DFT results

[PBE] Mn-Fe-Co compound MnFe2Co (space group No. 156): volume = 10.4 Å³ per atom
[LDA] zinc-blende SnGe: volume = 27.3 Å³ per atom
[PBEsol] CdSiBi2 (space group No. 115): volume = 27.0 Å³ per atom
[PBEsol] Co-Ir compound Co2Ir (space group No. 139), at 10 GPa: volume = 11.4 Å³ per atom
[PBEsol] magnesium cadmium selenide MgCd2Se3 (space group No. 4), -1% uniaxial strain along [010] (remark: doubtful: it relaxed to a cell whose proportions differ from the given one's by over 8%): volume = 27.4 Å³ per atom
[SevenNet-l3i5 (machine-learned potential)] AlTaO4 (aluminum tantalate) (space group No. 115): volume = 10.1 Å³ per atom [measured: AlTaO4 (C2/m): volume 11.73 Å³/atom (diffraction)]
[MACE-MPA-0 (machine-learned potential)] PdRuSi (space group P-62m), -1% biaxial strain in the (0001) plane: volume = 14.0 Å³ per atom
[MACE-MPA-0+D3(BJ) (machine-learned potential)] TiSnS4 (space group P3m1): volume = 20.6 Å³ per atom
[PBEsol] Pb2SSe (space group No. 166): volume = 27.0 Å³ per atom
[PBEsol] titanium tantalum vanadium carbide Ti2TaVC4 (space group No. 12), -3% biaxial strain in the (001) plane: volume = 9.5 Å³ per atom
[PET-OMat-S (machine-learned potential)] Hg2SSe (space group No. 156): volume = 28.9 Å³ per atom
[PBE] rhombohedral perovskite potassium niobate: volume = 13.4 Å³ per atom [measured: KNbO3 (P4mm): volume 12.98 Å³/atom (diffraction)]